HISS gives a (110) slab of Fe₂Ge (film thickness ~11 Å) (remark: doubtful) a work function φ of 4.3 eV.

hybrid DFT (HSE06) predicts that MnIr3 in Pm-3m has a density of states N(E) averaged over approximately E_F ± 0.2 eV of 0.703 states/eV per atom, an electron spin polarization in an energy window around E_F of 38.88 % and a largest local spin magnetic moment μ_spin of 4.000 μ_B.

PBEsol+U predicts that uranium nitride chloride in No. 129 has a largest local spin magnetic moment μ_spin of 2.001 μ_B.

DFT-PBEsol gives Ba2IrO4 in P4/mmm (remark: not the ground state; doubtful: the moment doesn't fit the electron count, so bands are partly filled on this k-mesh) a density of states N(E) averaged over approximately E_F ± 0.4 eV of 0.432 states/eV per atom, an electron spin polarization in an energy window around E_F of -17.27 % and a largest local spin magnetic moment μ_spin of 1.172 μ_B. When Ba2IrO4 (I4/mmm) is measured, the ordered moment is 0.34 μB (for Ir, muon spin rotation).

DFT (r2SCAN) predicts that a neutral Sn interstitial in Rh4Sn3Sb in Pm (32-atom cell) has a largest displacement magnitude among host-lattice atoms of 2.345 Å.

MACE-MPA-0 (machine-learned potential) predicts that the (100) surface of Cu2HgSiS4 in I-42m (10.8 Å film) has a specific surface energy of 0.4 J/m².

PBEsol+DMFT gives Hf2TaRu in P4/mmm a maximum dynamically screened moment of a d shell in the paramagnetic state of 0.000 μ_B, a largest equal-time local magnetic moment of any d shell of 1.464 μ_B and a quasiparticle mass enhancement of 1.017.

DFT (r2SCAN) predicts that Rh substituting for Mg in antifluorite Mg2Ge in Fm-3m (3.12% Rh) has a lattice constant a of 6.346 Å, an average nearest-neighbor distance at the 4-coordinate dopant site of 2.683 Å and a ΔV/V (per-atom volumes) of -0.987 %.

DFT-PBEsol predicts that a C atom occupying a B lattice site in CaBSi in No. 187 (12.5% C doping) has a density of states N(E) averaged over approximately E_F ± 0.4 eV of 0.327 states/eV per atom.

MACE-MPA-0+D3(BJ) (machine-learned potential) predicts that an isolated sheet of ordered W₀.₅Mo₀.₅S₀.₅Se₁.₅ in No. 11 (4-layer slab) has an energy of cleavage of 0.5 J/m².

DFT (r2SCAN) gives a (100) slab of copper(II) niobate (thickness ≈ 11 Å, indices referred to the ordered cell) (remark: not the ground state) a largest local spin magnetic moment μ_spin of 0.686 μ_B.

rVV10 predicts that a Sb atom occupying a S lattice site (site 1 of 8) in HfZr₂SnS₈ in No. 156 (substitution level 1/24) (remark: doubtful: the moment doesn't fit the electron count, so bands are partly filled on this k-mesh) has a total magnetization of the cell of 0.750 μ_B and a largest local spin magnetic moment μ_spin of 0.166 μ_B.

rev-vdW-DF2 gives a neutral C vacancy (site 1 of 4) in Zr₃Ta₅C₈ in No. 12 (supercell size: 48 atoms) a density of states N(E) averaged over approximately E_F ± 0.4 eV of 0.262 states/eV per atom.

DFT-PBEsol gives MnFe₅Ni in No. 107 (remark: doubtful) a lattice constant a of 2.426 Å, a unit-cell edge length c of 25.47 Å, a ρ of 8.704 g/cc, a mean NN distance of 2.425 Å and an average distance from Ni to its 12 nearest neighbors of 2.462 Å.

EAM (force field) predicts that PtAg₃ in No. 12 has a lowest optical-branch frequency at the BZ center (negative for an imaginary mode) of 71.43 1/cm.

r²SCAN+rVV10 gives neutral N in an interstitial position in Pt₃Ag in No. 187 (Pt-rich limit, 36-atom supercell) (remark: doubtful: it includes the strain energy of another functional's geometry) a ΔE_f of 2.7 eV.